Calculated properties

DFT-LDA run on Y3Th (Pm-3m) (remark: doubtful: it includes the strain energy of another functional's geometry) finished: enthalpy of mixing ΔH_mix with respect to pure Fm-3m thorium and Fm-3m yttrium = 24.25 meV/atom
DFT (PBEsol) run on SnGe (P6_3/mmc), (11-20) slab, 9.7 Å slab (remark: doubtful: it includes the strain energy of another functional's geometry) finished: surface energy = 0.68 J m-2
DFT-LDA run on elemental silver, neutral interstitial nitrogen atom, relative to the pure elements, supercell of 27 atoms (remark: doubtful: it includes the strain energy of another functional's geometry) finished: formation enthalpy = 2.69 eV
DFT-LDA run on calcium dihydride (Fm-3m), (110) slab, 11.4 Å slab (remark: doubtful: it includes the strain energy of another functional's geometry) finished: surface energy = 0.73 J m-2
SevenNet-0 (machine-learned potential) run on HfNi2Sb (P63/mmc) finished: average volume per atom = 15.9 Å^3/atom
DFT (PBEsol) run on ZrTiSi2 (Pmc21), (010) surface, 10.3 Å film finished: mean density of states in a window of roughly ±0.2 eV centred on EF = 0.721 states/eV per atom
PBE+D2 run on diarsenic trisulfide (P-1) (remark: doubtful: it includes the strain energy of another functional's geometry) finished: ΔEf = -0.14 eV atom⁻¹; vs measured: As2S3 (α, orpiment, P21/c): formation enthalpy -85.8 kJ/mol (298.15 K)
DFT (PBE) run on In3PAs2 (P3m1), (11-20) surface, 8.6 Å film finished: mean nearest-neighbour (NN) spacing = 2.609 Å, geometric slab thickness excluding atomic radii = 7.155 Å, minimum distance between any two atoms = 2.547 Å
PBE0@PBE run on β-gallium monosulfide, two-dimensional crystal, 1 monolayer finished: EA = 3.16 eV
HSE06@PBE run on monoclinic zirconium oxide, (010) slab, 10.5 Å slab finished: theoretical Eg = 3.51 eV; vs measured: bulk ZrO2 (P21/c): band gap 5.5 eV
HSE06@PBE run on zinc-blende AlAs (F-43m), (110) surface, 10.1 Å film finished: theoretical direct gap Eg,dir = 1.984 eV; vs measured: bulk AlAs (F-43m): smallest direct gap 3.13 eV (Gamma-Gamma)
DFT (PBEsol) run on Al3PAs2 (P3m1), Sn substituting for Al (next to 3 As and 1 P), 8.33% Sn finished: a-axis lattice constant = 3.993 Å, unit cell dimension c = 9.750 Å, average distance from the dopant site to its 4 nearest neighbors = 2.602 Å, change in average atomic volume = 1.641 %